{"formula": "OsHBr₂Cl₄", "sg": "C2/m", "case": "-2% isotropic strain within the (100) plane", "xc": "rev-vdW-DF2", "maximum atom-resolved spin moment [Bohr magnetons]": 1.827, "elastic strain energy [meV atom⁻¹]": 2.664, "mean in-plane stress σ_∥ (positive = tensile) [GPa]": -0.773}
{"formula": "TiLa₄PS₂", "sg": "P2/m", "xc": "LDA", "remark": "doubtful: differences from other cells or methods may come from unequal k-meshes, smearings or other settings", "maximum atom-resolved spin moment [Bohr magnetons]": 1.619}
{"formula": "RhEuGe₃", "sg": "I4mm", "xc": "rSCAN", "maximum atom-resolved spin moment [Bohr magnetons]": 6.432}
{"formula": "MnMgTeO₆", "sg": "P312", "case": "at 4 GPa", "xc": "DD-r2SCANH", "remark": "not the ground state", "maximum atom-resolved spin moment [Bohr magnetons]": 2.892}
{"formula": "RuNiF₆", "sg": "P312", "case": "uniaxial strain ∥ [11̄00]: -1%", "xc": "HSE06", "maximum atom-resolved spin moment [Bohr magnetons]": 1.803}
{"formula": "CuV2O6", "sg": "P-1", "case": "+2% uniaxial strain along [001], other dimensions held", "xc": "HSE06", "maximum atom-resolved spin moment [Bohr magnetons]": 0.773, "lab value": "unstrained CuV2O6 (triclinic, P-1): ordered moment = 0.72 μB (for Cu, 0 K, powder neutron diffraction with NMR extrapolation)"}
{"formula": "thortveitite-type manganese pyroarsenate", "case": "ferromagnetic order", "xc": "M11", "maximum atom-resolved spin moment [Bohr magnetons]": 4.781}
{"formula": "AlFeCu₂O₄", "sg": "P312", "xc": "r2SCAN", "remark": "doubtful", "maximum atom-resolved spin moment [Bohr magnetons]": 4.084}
{"formula": "Hg₂Mn₂MgTe₅", "sg": "Cm", "case": "collinear AFM, moments changing sign from one (010) plane to the next", "xc": "r2SCAN", "maximum atom-resolved spin moment [Bohr magnetons]": 4.374, "energy referenced to the solution from a ferromagnetic initial guess [meV per Mn atom]": -25.13}
{"formula": "VMnCsF₆", "sg": "P3̄1c", "xc": "PBEsol", "maximum atom-resolved spin moment [Bohr magnetons]": 4.529, "energy relative to the P312 ordering [meV atom⁻¹]": -0.130}
{"formula": "Ga₅RuU", "sg": "P4/mmm", "xc": "TM", "maximum atom-resolved spin moment [Bohr magnetons]": 2.027}
{"formula": "RuCu₃F₇", "sg": "Cm", "xc": "HSE06", "maximum atom-resolved spin moment [Bohr magnetons]": 0.717}
{"formula": "BeMnSe₂", "sg": "I4̄2d", "xc": "PBEsol", "remark": "not the ground state", "maximum atom-resolved spin moment [Bohr magnetons]": 4.165}
{"formula": "NiAg₂GeSe₄", "sg": "I4̄", "case": "ferromagnetic order", "xc": "HISS", "maximum atom-resolved spin moment [Bohr magnetons]": 1.613}
{"formula": "Mn3AsCl2Br", "sg": "Pm", "xc": "r2SCAN", "maximum atom-resolved spin moment [Bohr magnetons]": 4.454}
{"formula": "tetragonal bismuth ferrite", "case": "uniaxial strain ∥ [110]: +2.4%", "xc": "r2SCAN+rVV10", "maximum atom-resolved spin moment [Bohr magnetons]": 3.939, "elastic strain energy [meV atom⁻¹]": 4.385, "σ (uniaxial, tension positive) [GPa]": 4.580, "lab value": "unstrained BiFeO3 (R3c): ordered moment = 3.75 μB (for Fe)"}
{"formula": "NbTiCr₂N₄", "sg": "P2/m", "case": "ferromagnetic alignment", "xc": "HSE06", "maximum atom-resolved spin moment [Bohr magnetons]": 2.582}
{"formula": "MnMg₅S₆", "sg": "C2/m", "xc": "HSE06", "maximum atom-resolved spin moment [Bohr magnetons]": 4.505}
{"formula": "MoFePb₂O₆", "sg": "I4/m", "xc": "HSE06", "remark": "doubtful", "maximum atom-resolved spin moment [Bohr magnetons]": 4.067}
{"formula": "Sr₂FeNbO₆ (strontium iron niobate)", "sg": "C2/m", "case": "uniaxial strain ∥ [010]: +2.4%", "xc": "HSE06", "remark": "not the ground state", "maximum atom-resolved spin moment [Bohr magnetons]": 4.179, "elastic strain energy [meV atom⁻¹]": 5.304, "σ (uniaxial, tension positive) [GPa]": 5.670}
{"formula": "IrLiRbCl₆", "sg": "P312", "xc": "HSE06", "maximum atom-resolved spin moment [Bohr magnetons]": 0.676}
{"formula": "In₂CoSc₃", "sg": "P4/mmm", "case": "at 15 GPa", "xc": "PBEsol", "remark": "doubtful", "maximum atom-resolved spin moment [Bohr magnetons]": 0.475}
{"formula": "MnNa₂RbO₄", "sg": "I4̄", "case": "in the RbNa₂ReO₄ lattice", "xc": "HSE06", "maximum atom-resolved spin moment [Bohr magnetons]": 1.792}
{"formula": "Zn₄CoMgO₆", "sg": "P3", "xc": "r2SCAN", "maximum atom-resolved spin moment [Bohr magnetons]": 2.601}